Simulation summary

Within DFT (PBEsol), the neutral O vacancy (site 3 of 3) in Ga$_2$TiO$_5$ (C2/c) (32 atoms/cell) is found to have a calculated maximum gap around the Fermi energy of 1.146 eV and a calculated gap between the highest occupied and lowest unoccupied levels of 1.135 eV.
Pb substituting for Na in NaMnO2 (P2/c) (1 in 8) was studied in DFT (PBE) (remark: doubtful: the moment doesn't fit the electron count, so bands are partly filled on this k-mesh), where its calculated maximum gap around the Fermi energy equals 1.036 eV and its calculated gap between the highest occupied and lowest unoccupied levels equals 0.000 eV.
Within DFT (PBEsol), Ga substituting for Zn in MgZnO2 (R-3m) (1 in 8) is found to have a calculated maximum gap around the Fermi energy of 1.915 eV and a calculated gap between the highest occupied and lowest unoccupied levels of 0.000 eV. Experimentally, Mg0.5Zn0.5O (alloy) has a band gap of 4.5 eV (film).
A Zn-for-Al substitution in ordered Ga$_{0.6}$Al$_{0.4}$N (I$\bar{4}$m2) (with 10% zinc) was studied in hybrid DFT (HSE06), where its calculated maximum gap around the Fermi energy equals 3.290 eV, its calculated gap between the highest occupied and lowest unoccupied levels equals 0.000 eV, its total spin magnetic moment of the cell equals 0.995 μB and its largest on-site spin moment equals 0.122 μB. As measured, Ga0.6Al0.4N (alloy, wurtzite, P63mc) has a band gap of 4.22 eV (film, 295 K, optical transmission).